When VRbBr₆ in F4̄3m, #216 (uniaxial strain ε = +1.5% along [001]) is calculated with HSE06 hybrid DFT, the theoretical band gap is 1.33 eV.
We ran QSGW on Cl in Cmce (+2.25% uniaxial strain along [100], other dimensions held) (remark: doubtful: the step to a band edge, which was taken from another method's bands, may not hold here) and found that its theoretical band gap is 7.49 eV.
We ran HSE06 hybrid DFT on Ag5Al3 in C2/m and found that its theoretical band gap is 0.00 eV.
When Ga3BN2As2 in Pm is calculated with HSE06 hybrid DFT, the theoretical band gap is 0.00 eV.
We ran HSE06 hybrid DFT on AlScMgTe₄ in I4̄, #82 and found that its theoretical band gap is 2.16 eV.
When MgNaSbCl₆ in P312, #149 is calculated with DFT-LDA, the theoretical band gap is 3.15 eV.
When Nb₅TaP₆ in Amm2, #38 is calculated with DFT-LDA, the theoretical band gap is 0.00 eV.
We ran GFN1-xTB (tight binding) on NbMo₃Se₈ in P6̄m2, #187 (remark: doubtful: it relaxed to a cell whose proportions differ from the given one's by over 8%) and found that its theoretical band gap is 0.00 eV.
We ran HISS on C₁₈H₁₀I₂N₂ in P2₁/c, #14 and found that its theoretical band gap is 3.12 eV.
We ran DSH on PbCaK₂Cl₆ in Fm3̄m, #225 and found that its theoretical band gap is 6.70 eV.
When Ru₅AgCo₄ in P4/mmm, #123 (uniaxial strain ε = -2% along [100]) is calculated with HSE06 hybrid DFT, the theoretical band gap is 0.00 eV.
In experiments on unstrained CsYHgSe3 (Cmcm), the band gap is 2.54 eV (single crystal, (001) face, single-crystal optical absorption). We ran r2SCAN meta-GGA on CsYHgSe3 in Cmcm (+0.75% uniaxial strain along [010]) and found that its theoretical band gap is 1.83 eV.
We ran r2SCAN meta-GGA on AlRu₆Si in P4/mmm, #123 and found that its theoretical band gap is 0.00 eV.
We ran PBEsol+SOC on Cd₂Mn in P4/mmm, #123 (remark: not the ground state) and found that its theoretical band gap is 0.00 eV.
We ran DFT (PBEsol) on Al₈SiCN₄S₂ in Amm2, #38 (uniaxial strain ε = -1.5% along [100]) and found that its theoretical band gap is 0.00 eV.
When AlY₃La₄O₁₂ in P1̄, #2 (+2.4% biaxial (100) strain at constant perpendicular cell length) is calculated with HSE06 hybrid DFT, the theoretical band gap is 5.78 eV.
When InGeS3 in C2/m (at 1.5 GPa) is calculated with HSE06+D3(BJ), the theoretical band gap is 1.47 eV.
We ran HSE12s+SOC on MoTa₂Se₄Te₂ in P3m1, #156 (+4.5% biaxial (0001) strain at constant perpendicular cell length) and found that its theoretical band gap is 0.00 eV.
We ran HSE06 hybrid DFT on Pt₂Si₃ in P6₃/mmc, #194 (P = 4 GPa) and found that its theoretical band gap is 0.00 eV.
When GaAl4AsSb4 in Imm2 (at 1 GPa) is calculated with HSE06 hybrid DFT, the theoretical band gap is 1.37 eV.
When LiAgSO4 in I-4 is calculated with r2SCAN meta-GGA, the theoretical band gap is 3.23 eV.
We ran PBEsol+DMFT on Ta6FeBi2 in P-62m and found that its theoretical band gap is 0.00 eV.
We ran RS-DDH on RbBrF₆ in R3̄m, #166 (in the unit cell of CsBrF₆) and found that its theoretical band gap is 7.28 eV.
We ran HSE06 hybrid DFT on NbRu2Mg in Fm-3m and found that its theoretical band gap is 0.00 eV.